Computed values

[optB86b-vdW] Fe2RhAu (space group C2/m): net magnetization = 1.67 μB per atom
[LDA (VWN)] cubic CrNb3C4 (space group Pm-3m, No. 221), (001) in-plane biaxial strain of +2%: net magnetization = 0.25 μB per atom
[LDA (VWN)] MoFe2Ni (space group P4/mmm), at 2.5 GPa: net magnetization = 0.41 μB per atom
[AM05] cubic AgAuNi2 (space group Fm-3m, No. 225): net magnetization = 0.11 μB per atom
[HSE06 hybrid DFT] KSc2FeO6 (space group R-3): net magnetization = 0.30 μB per atom
[SCAN0] tetragonal MoCs2OI5 (space group I4mm, No. 107) (remark: not the ground state): net magnetization = 0.11 μB per atom
[LDA+U] monoclinic nickel tungstate, (010) in-plane biaxial strain of +1.5% (remark: not the ground state): net magnetization = 0.33 μB per atom
[DFT-LDA] rhombohedral Fe3Cd2Si (space group R-3m, No. 166), (0001) plane strained biaxially by +2.4%, remaining dimensions unchanged: net magnetization = 0.91 μB per atom
[r2SCAN+rVV10] monoclinic Pt2FeSc (space group C2/m, No. 12): net magnetization = 0.70 μB per atom
[HSE06 hybrid DFT] rhombohedral PtCoF6 (space group R-3, No. 148): net magnetization = 0.38 μB per atom
[AM05] tetragonal InMn (space group P4/mmm, No. 123): net magnetization = 1.47 μB per atom
[WC] monoclinic VHfCa2N4 (space group P2/m, No. 10), cell parameters taken from Ca2HfTaN4: net magnetization = 0.10 μB per atom
[DFT (PBEsol)] cubic RuHf3CN3 (space group Pm-3m, No. 221), cell parameters taken from Hf3ZrCN3: net magnetization = 0.00 μB per atom
[r2SCAN+rVV10] monoclinic Ti2VSe4Te2 (space group C2/m, No. 12): net magnetization = 0.17 μB per atom
[DFT (PBEsol)] rhombohedral PtNiO3 (space group R-3, No. 148): net magnetization = 0.00 μB per atom
[r2SCAN meta-GGA] monoclinic V3Ba2O9 (space group P21, No. 4), ε_[001] = +0.75%, uniaxial: net magnetization = 0.07 μB per atom
[r2SCAN meta-GGA] orthorhombic Pd3Cu3V2 (space group C222, No. 21) (remark: not the ground state): net magnetization = 0.48 μB per atom
[rVV10] rhombohedral WCu2Br6 (space group R-3, No. 148) (remark: doubtful): net magnetization = 0.22 μB per atom
[DFT (PBEsol)] cubic GaCo4Ti (space group F-43m, No. 216): net magnetization = 0.30 μB per atom
[DFT (PBEsol)] Ti3V2WRh3Ga3 (space group Imm2): net magnetization = 0.59 μB per atom
[r2SCAN+rVV10] rhombohedral VSnS4 (space group R3m, No. 160), cell parameters taken from SnMoS4: net magnetization = 0.17 μB per atom
[r2SCAN+rVV10] Co2AgAl (space group P3m1), -1% uniaxial strain along [1-100]: net magnetization = 0.91 μB per atom
[HISS] hexagonal CuNdSi (space group P63/mmc, No. 194): net magnetization = 1.01 μB per atom
[r2SCAN+D3(BJ)-ATM] layered perovskite VSr2O4, (100) in-plane biaxial strain of +2.4%: net magnetization = 0.14 μB per atom
[TASK] SrRuO3 (space group I4/mcm): net magnetization = 0.41 μB per atom [experimental value: SrRuO3 (orthorhombic distorted perovskite (GdFeO3 type), Pnma): saturation moment per atom = 0.28 μB (high-field magnetization)]
[r2SCAN-L] Cr2WRh9 (space group P-3m1): net magnetization = 0.29 μB per atom
[HSE06+D3(BJ)] 1T-vanadium diselenide, ε_[0001] = +1%, uniaxial: net magnetization = 0.34 μB per atom
[optB88-vdW] orthorhombic CoPt2W (space group Cmmm, No. 65): net magnetization = 0.55 μB per atom
[DFT (PBEsol)] tetragonal V2Ba2Se2OF2 (space group I4/mmm, No. 139), ε_[100] = +0.75%, uniaxial (remark: not the ground state): net magnetization = 0.27 μB per atom
[HISS] trigonal Ni4PdCo (space group P3m1, No. 156), ε_[11-20] = -1.2%, uniaxial (remark: doubtful: the cell isn't fully relaxed): net magnetization = 0.99 μB per atom
[DFT (PBEsol)] CuGa5O8 (space group F-43m): net magnetization = 0.01 μB per atom
[r2SCAN meta-GGA] cubic AlCoIrHf (space group F-43m, No. 216): net magnetization = 0.25 μB per atom